We ran DFT (PBE) on CaLaAuSi3 (Amm2) (on the lattice of BaLaAuSi3) (remark: doubtful) and found that its DOS within ~0.4 eV of E$_{F}$ is 0.426 states/eV per atom.

When Hf6ZrTaN8 (Fmm2) is calculated with MACE-MPA-0 (machine-learned potential), the G$_{H}$ is 149.5 GPa, the aggregate Young's modulus Y (VRH) is 379.0 GPa, the Poisson's ratio (Hill) is 0.268, the speed of sound (longitudinal, polycrystalline) is 6.009 km s⁻¹, the aggregate shear-wave velocity V$_{S}$ is 3.384 km s⁻¹ and the Θ$_{D}$ (elastic) is 495.6 K.

We ran PET-MAD-S 1.6 (machine-learned potential) on V$_{2}$F (Fmmm, No. 69) (remark: without LO-TO splitting) and found that its ω$_{max}$(Γ) is 545 cm^-1.

When ordered Ge$_{0.25}$Si$_{0.75}$ (P$\bar{4}$m2, No. 115) is calculated with GFN1-xTB (tight binding), the G$_{H}$ is 42.60 GPa, the aggregate Young's modulus Y (VRH) is 108.7 GPa, the stiffness matrix element C11 is 144.3 GPa, the stiffness matrix element C12 is 38.48 GPa, the stiffness matrix element C13 is 60.19 GPa and the stiffness matrix element C33 is 122.0 GPa.

When hexagonal close-packed Ir (under 5 GPa) is calculated with DFT (PBEsol) (remark: without LO-TO splitting), the ω$_{max}$(Γ) is 221 cm^-1.

We ran DFT (PBE) on AlLu$_{3}$O$_{6}$ (Pm, No. 6) (remark: doubtful: it includes the strain energy of another functional's geometry) and found that its ΔH$_{f}$ is -3.04 eV per atom.

When ordered ZnS$_{0.75}$Te$_{0.25}$ (Cm, No. 8) is calculated with DFT (PBEsol), the length of lattice vector a is 14.51 angstrom, the b is 3.915 angstrom, the lattice parameter c is 6.754 angstrom, the volumetric mass density is 4.747 g/cm3, the nearest-neighbor distance averaged over all atoms is 2.360 angstrom and the lattice parameter β (conventional cell) is 117.7 deg.

We ran PET-MAD-S 1.6 (machine-learned potential) on Pb$_{2}$Cs$_{2}$F$_{3}$I$_{3}$ (Pmm2, No. 25) and found that its ΔH$_{f}$ is -1.93 eV per atom.

When Al$_{2}$GaInN$_{4}$ (P$\bar{4}$m2, No. 115) is calculated with MACE-MPA-0+D3(BJ) (machine-learned potential), the G$_{H}$ is 90.95 GPa, the aggregate Young's modulus Y (VRH) is 233.3 GPa, the stiffness matrix element C11 is 336.7 GPa, the stiffness matrix element C12 is 48.94 GPa, the stiffness matrix element C13 is 145.4 GPa and the stiffness matrix element C33 is 257.4 GPa.

When α-GeTe (R3m) (+1.6% biaxial strain in the (11-20) plane) is calculated with DFT (PBEsol), the out-of-plane strain normal to (11$\bar{2}$0) is -0.694 %.

When double perovskite YNaCs$_{2}$F$_{6}$ is calculated with DFT (PBE), the G$_{H}$ is 16.25 GPa, the aggregate Young's modulus Y (VRH) is 41.47 GPa, the stiffness matrix element C11 is 49.50 GPa, the stiffness matrix element C12 is 21.58 GPa and the stiffness matrix element C44 is 17.98 GPa.

We ran MACE-MPA-0+D3(BJ) (machine-learned potential) on cubic CsO$_{4}$Cl (uniaxial strain ε = -1% along [110]) and found that its mean atomic volume is 21.0 Å3/atom. As measured, unstrained CsO4Cl (F-43m) has a volume of 21.01 Å³/atom (diffraction).

When ordered Hg$_{0.8}$Zn$_{0.2}$S (R3m, No. 160) is calculated with PET-MAD-S 1.6 (machine-learned potential), the G$_{H}$ is 15.44 GPa, the aggregate Young's modulus Y (VRH) is 42.50 GPa, the stiffness matrix element C11 is 77.73 GPa, the stiffness matrix element C12 is 44.87 GPa, the stiffness matrix element C13 is 42.55 GPa and the stiffness matrix element C33 is 101.0 GPa.

We ran PBE+U on Pd$_{2}$EuC$_{2}$ (Fddd, No. 70) and found that its highest spin moment of any atom is 6.710 Bohr magnetons.

When Ti2TaMoCo8 (P3m1) is calculated with PET-OMat-S (machine-learned potential), the lowest optical-branch frequency at the BZ center (negative for an imaginary mode) is 41.90 cm^-1.

We ran r2SCAN meta-GGA on marcasite-type OsSb$_{2}$ (remark: without LO-TO splitting) and found that its ω$_{max}$(Γ) is 234 cm^-1.